Calculated properties

crystal, symmetry, case, measured, method, remark, result
Ag2SiAs2, "I-42d, No. 122", -, -, GGA-PBEsol, -, E_f 0.04 eV per atom
LaSbP2 (010) surface, "Cm, No. 8", 4.0 Å thin film, -, HSE, -, conduction band minimum below the vacuum level 4.67 eV
TiGeN2O (010) surface, "Cc, No. 9", 9.0 Å thin film, -, HSE, -, theoretical E_gap 3.13 eV
C14 Laves phase KAg2 (10-10) surface, -, 14.9 Å thin film, -, LDA, -, electron work function 1.95 eV
NdSF, P4/nmm, "(001) surface, 20.4 Å film", -, r²SCAN, -, conduction band minimum below the vacuum level 5.43 eV
TaSe2, "Cmce, No. 64", "2D sheet, 3 layers thick", "TaSe2 (P63/mmc): work function 5.5 eV (film, 4 layers, in-situ ultraviolet photoemission)", LDA, -, electron work function 5.71 eV
Ta3Nb3W2C4, "P3m1, No. 156", "Zr(Ta) (site 2 of 3), 1 in every 12 substituted", -, r²SCAN, -, N(E) within ~0.4 eV of E_F 0.362 states/eV per atom
Mn4FePtNi4 (110) surface, "P4mm, No. 99", 8.2 Å thin film, -, HSE, -, N(E) within ~0.2 eV of E_F 0.267 states/eV per atom; spin polarisation in the vicinity of the Fermi level 20.71 %; largest atomic spin magnetic moment 4.138 Bohr magnetons
Sr3CoC3N3 (0001) surface, "P63/m, No. 176", 8.0 Å thin film, -, r²SCAN, -, ionisation energy 2.10 eV
Hf2TaS4Se2, "P-3m1, No. 164", -, -, rVV10, -, incompressibility 40 GPa
Zr2WMoS8, "Pmm2, No. 25", "P(S) (next to 2 Mo and 1 Zr), 1 in every 16 substituted", -, GFN1-xTB (tight binding), -, N(E) within ~0.4 eV of E_F 0.492 states/eV per atom
Cs3RbHg2Sn2, "Pm, no. 6", "substitutional K impurity at the Rb site, substituted fraction x = 1/4", -, r²SCAN, -, ΔE_sub 0.04 eV
WMoNbC3, "Pm, No. 6", -, -, GGA-PBEsol, doubtful: it relaxed to a cell whose proportions differ from the given one's by over 8%, θ_D from the mean sound velocity 661.8 K
Sc3In2GaN6, "Pm, No. 6", "Cd(Sc) (site 3 of 3), 1 in every 12 substituted", -, GGA-PBEsol, doubtful: it relaxed to a cell whose proportions differ from the given one's by over 8%, ΔE_sub 6.11 eV
RuCo2Ni2RhAl6, Pmm2, -, -, HISS, -, N(E) within ~0.4 eV of E_F 0.202 states/eV per atom; spin polarisation in the vicinity of the Fermi level 12.52 %; largest atomic spin magnetic moment 1.431 Bohr magnetons
chalcopyrite CdSnP2, -, "Na(Cd), 1 in every 10 substituted", -, BEEF-vdW, -, ΔE_sub 0.69 eV